Comparing methods with experiment: lattice constant c

GdNi9In2 (P4/mbm)
- calculated, PBE+U: 4.846 Å
- lab: 4.834 Å

trirutile MgBi2O6
- calculated, HSE06: 9.681 Å
- calculated, r2SCAN: 9.761 Å
- calculated, PBEsol: 9.816 Å
- lab: 9.719 Å (powder)

hocartite (Ag2FeSnS4)
- calculated, PBEsol: 11.58 Å
- lab: 10.96 Å (hocartite, natural, some Zn on Fe site)

Sc2Co (I4/mcm)
- calculated, PBE0: 5.745 Å
- calculated, HSE06: 5.959 Å
- calculated, PBEsol: 5.547 Å
- calculated, PBE+D3: 5.546 Å
- calculated, PBE: 5.634 Å
- calculated, r2SCAN: 5.623 Å
- calculated, LDA: 5.488 Å
- calculated, revPBE+D3: 5.511 Å
- lab: 5.616 Å (CuAl2 type)
- lab: 5.618 Å (diffraction)